Simulation summary

| compound | symmetry | case | method | remark | result | experimental value |
|---|---|---|---|---|---|---|
| NaLuPoTe | R-3m | - | PBEsol | - | volume per atom 30.9 A^3/atom | - |
| stannite Cu2ZnGeS4 | - | +1.6% uniaxial strain along [001] | MACE-MPA-0+D3(BJ) (machine-learned potential) | - | volume per atom 18.4 A^3/atom | - |
| Ga2Al3As3Sb2 | Imm2 | - | PBEsol | - | lowest optical-branch frequency at the BZ center (negative for an imaginary mode) 48.85 cm-1 | - |
| Cs2AgAuTe2 | P-6m2 | - | PBEsol | - | formation enthalpy -0.65 eV per atom | - |
| BiFeO3 | Pm | - | PBEsol | not the ground state | volume per atom 13.4 A^3/atom | BiFeO3 (R3c): volume = 12.48 Å³/atom (diffraction) |
| cubic diamond (C) | - | +4.5% shear strain between [110] and [001] | HSE06+BSE | - | refractive index at 589 nm including excitonic effects 2.518 | unstrained C (diamond, Fd-3m): refractive index = 2.4 (293 K) |
| SiC | P3m1 | -3% uniaxial strain along [11-20] | HSE06 | - | theoretical band gap Eg 2.31 eV | unstrained SiC (4H, P63mc): band gap = 3.26 eV (300 K) |
| fergusonite LaNbO4 | C2/c | +1.2% biaxial strain in the (001) plane | r²SCAN | - | volume per atom 14.2 A^3/atom | unstrained LaNbO4 (C2/c): volume = 13.85 Å³/atom (diffraction) |
| Ga2BiAsO8 | Cmmm | - | LDA | - | volume per atom 10.6 A^3/atom | - |
| Ba2MgTe2I2 | I4/mmm | - | PBEsol | - | orientationally averaged effective hole mass (harmonic average) 0.613 m₀; Hill shear modulus 7.70 GPa; modulus of elasticity (Hill average) 21.15 GPa; C11 52.44 GPa; C12 13.92 GPa | - |
| YAu3P | I4mm | - | PET-OMAD-S (machine-learned potential) | without LO-TO splitting | maximum zone-center phonon frequency (no LO-TO splitting) 334 cm-1 | - |
| InAl3O6 | Cm | - | SOGGA | - | orientationally averaged effective hole mass (harmonic average) 2.734 m₀ | - |
| Mg3ZnO4 | P4/mmm | -4.5% uniaxial strain along [100] | PET-MAD-S 1.6 (machine-learned potential) | - | E(ε) − E(0) 19.95 meV per atom; longitudinal stress in uniaxial tension (+) or compression (−) -15.73 GPa | - |
| Zn3AsClI2 | Pm | - | PBEsol | - | formation enthalpy -0.59 eV per atom | - |
| PbHg4Se2Te3 | I-4m2 | - | HSE06 | - | volume per atom 35.1 A^3/atom | - |
| Al4AsSb3 | P-4m2 | - | LDA | - | formation enthalpy -0.23 eV per atom | - |
| LuZrGe4 | Pm | - | HSE06 | - | formation enthalpy -0.63 eV per atom | - |
| AgAlSnTe2S2 | C2 | - | MACE-MPA-0+D3(BJ) (machine-learned potential) | - | bulk modulus 34 GPa | - |
| Cu2AlBS4 | I-4 | +1.6% biaxial strain in the (001) plane | optB88-vdW | - | E(ε) − E(0) 3.029 meV per atom; direction-averaged in-plane stress σip (positive for tension) 1.757 GPa | - |
| NdTeF | Cmme | - | SevenNet-0 (machine-learned potential) | - | volume per atom 22.7 A^3/atom | - |
| BaSiN2 | I-42d | +0.8% biaxial strain in the (110) plane | evGW0@r2SCAN | - | theoretical band gap Eg 3.28 eV | unstrained BaSiN2 (Cmce): optical gap = 4.1 eV (roughly, at an unstated temperature) |
| In4AuCu | I422 | - | HSE06 | - | lowest optical-branch frequency at the BZ center (negative for an imaginary mode) 58.12 cm-1 | - |
| CaLaAsS | R3m | - | PBEsol | - | lowest optical-branch frequency at the BZ center (negative for an imaginary mode) 119.1 cm-1 | - |
| AgPS3 | Immm | - | PET-OMAD-S (machine-learned potential) | - | formation enthalpy 0.00 eV per atom | - |